Crystal, Symmetry, System, Theory, Atomic volume [Å3/atom], experiment
Janus SnSSe, "P3m1, trigonal", P = 0.5 GPa, DFT-LDA, 22.7, -
HfNb₄N₅, "Immm, orthorhombic", -, CHGNet 0.3.0 (machine-learned potential), 11.2, -
CdHgSeTe, "R3m, rhombohedral", under biaxial strain of +2% in the (0001) plane, PET-MAD-S 1.6 (machine-learned potential), 33.0, -
Ti₃Cu₂Al₂, "I4mm, tetragonal", under biaxial strain of -1.5% in the (001) plane, MACE-MPA-0 (machine-learned potential), 14.7, -
wurtzite MgTe, P63mc, at 2 GPa, rSCAN, 32.2, MgTe (P63mc) at ambient pressure: volume 33.00 Å³/atom (diffraction)
SnGeSi₁₄, "P4̄2m, tetragonal", under uniaxial strain of +4.5% in the [001] direction, PET-OMAD-S (machine-learned potential), 21.3, -
TiNbSi₄, "F222, orthorhombic", -, PET-OMAD-S (machine-learned potential), 14.1, -
Zr₂Ta₅C₇, "C2/m, monoclinic", -, MACE-MPA-0 (machine-learned potential), 11.6, -